Computed values

Calculations on orthorhombic cadmium hafnium nitride (CdHf₆N₄) (Cmcm, no. 63) with HSE06 hybrid DFT yield a theoretical band gap of 0.00 eV.
Calculations on a Pd dopant on a Sn site in α-PbO2-type stannic oxide with the study of a defect (r2SCAN, against HSE06's band edges) yield a defect's formation energy in mid-gap, under the growth that favours it of 1.30 eV.
Calculations on the (001) facet of orthorhombic Sc₂SeS₂ (Fddd, no. 70) with r2SCAN meta-GGA yield a surface energy of 0.59 J/m².
Calculations on CsBi2CuS4 (Cmc21) with r2SCAN+rVV10 yield a density of 5.96 g/cm³, an energy above competing phases of 3 meV/atom and a cohesive energy of 3.46 eV/atom.
Calculations on SrPrCuSe3 (Pnma) with r2SCAN+rVV10 yield a volume of 25.7 Å³ per atom.
Calculations on the (201) surface of Cu3VTe2Se2 (Cmm2) with r2SCAN+rVV10 (remark: may be polar) yield a surface energy of 0.70 J/m².
With r2SCAN+rVV10, we obtain for monoclinic lithium indium selenide (Li₅InSe₄) (P2₁/m, no. 11) a theoretical band gap of 2.32 eV.
Calculations on monoclinic silver zinc phosphate (AgZnPO₄) (P2₁/c, no. 14) with a hybrid's calculation of manganese's light (HSE06 ΔSCF on r2SCAN+U's structure, scaled to measurement) yield an energy of Mn²⁺'s emission of 2.289 eV.